Calculated properties

With isotropic Eliashberg theory in PBEsol, we obtain for BeRu2Mo (space group Fm-3m, No. 225) a superconducting temperature by isotropic Eliashberg theory of 0.0 K. Calculations on CsCl-type TlLi with isotropic Eliashberg theory in PBEsol yield a superconducting temperature by isotropic Eliashberg theory of 2.1 K. Calculations on CdHgLi2 (space group Fm-3m, No. 225) with isotropic Eliashberg theory in PBEsol yield a superconducting temperature by isotropic Eliashberg theory of 0.8 K. Calculations on A15 AlMo3 with isotropic Eliashberg theory in PBEsol yield a superconducting temperature by isotropic Eliashberg theory of 0.0 K. Experimentally, it has a superconducting temperature of 0.58 K (A15, highest reported, composition may deviate from 3:1). With isotropic Eliashberg theory in PBEsol, we obtain for SnLi (space group P4/mmm, No. 123) a superconducting temperature by isotropic Eliashberg theory of 1.4 K. With isotropic Eliashberg theory in PBEsol, we obtain for AlB3 (space group R-3m, No. 166) a superconducting temperature by isotropic Eliashberg theory of 13.2 K. Calculations on Sn5Ba (space group P6/mmm, No. 191) with isotropic Eliashberg theory in PBEsol yield a superconducting temperature by isotropic Eliashberg theory of 3.0 K. In experiments on it, the superconducting temperature is 4.4 K (roughly, by magnetisation and heat capacity, on a single crystal). Calculations on YGe3 (space group Cmcm, No. 63) with isotropic Eliashberg theory in PBEsol yield a superconducting temperature by isotropic Eliashberg theory of 1.7 K. With isotropic Eliashberg theory in PBEsol, we obtain for PbNb6Sb (space group Pm-3, No. 200) a superconducting temperature by isotropic Eliashberg theory of 11.4 K. With isotropic Eliashberg theory in r²SCAN, we obtain for calcium monohydride (CaH) (space group P4/nmm, No. 129) a superconducting temperature by isotropic Eliashberg theory of 0.0 K. With isotropic Eliashberg theory in PBEsol, we obtain for BeZrSi (space group P63/mmc, No. 194) a superconducting temperature by isotropic Eliashberg theory of 0.0 K. With isotropic Eliashberg theory in PBEsol, we obtain for Tl5Se3 (space group R-3m, No. 166) a superconducting temperature by isotropic Eliashberg theory of 0.8 K. With isotropic Eliashberg theory in r²SCAN, we obtain for Os2BaP2 (space group I4/mmm, No. 139) a superconducting temperature by isotropic Eliashberg theory of 0.0 K. With isotropic Eliashberg theory in PBEsol, we obtain for ZrCoGeH (space group P4/nmm) a superconducting temperature by isotropic Eliashberg theory of 0.0 K. With isotropic Eliashberg theory in PBEsol, we obtain for RuTa2H (space group I4/mcm, No. 140) a superconducting temperature by isotropic Eliashberg theory of 10.1 K. Calculations on Sc3BN (space group P3m1) with isotropic Eliashberg theory in PBEsol yield a superconducting temperature by isotropic Eliashberg theory of 2.6 K.